Calculated properties

When hexagonal Zr3CuGa5 (P-62m) is calculated with PET-OMat-S (machine-learned potential), the wavenumber of the lowest-lying optical phonon at the Brillouin zone centre (negative if imaginary) is 83.25 1/cm.

We ran DFT-PBEsol on SrMg2As2 (I4/mmm) (remark: without LO-TO splitting) and found that its highest phonon wavenumber at q = 0 (without LO–TO splitting) is 316 1/cm.

We ran G0W0+BSE on rhombohedral scandium chloride (R-3) and found that its E_B of the lowest-lying direct exciton is 1.370 eV, its first bright exciton energy E_X is 6.000 eV and its n at 589 nm including e–h interaction is 1.857.

We ran evGW0@r2SCAN on 3R-molybdenum ditelluride and found that its calculated band gap E_g is 1.12 eV. Measurements on MoTe2 (2H hexagonal, P63/mmc) find a band gap of 0.83 eV.

When cubic Mg2Sc (Fd-3m) is calculated with DFT (r2SCAN), the average DOS within approximately ±0.2 eV of the Fermi level is 1.024 states/eV per atom.

We ran hybrid DFT (HSE06) on tetragonal TiZn (P4/mmm) and found that its enthalpy of formation is -0.15 eV per atom.

We ran PET-OMAD-S (machine-learned potential) on tetragonal cadmium indium telluride (I4/m) and found that its wavenumber of the lowest-lying optical phonon at the Brillouin zone centre (negative if imaginary) is 30.29 1/cm.

When monoclinic Y4GaN5 (C2/m) is calculated with DFT-PBEsol, the reciprocal of the direction-averaged inverse hole effective mass is 0.453 m_e.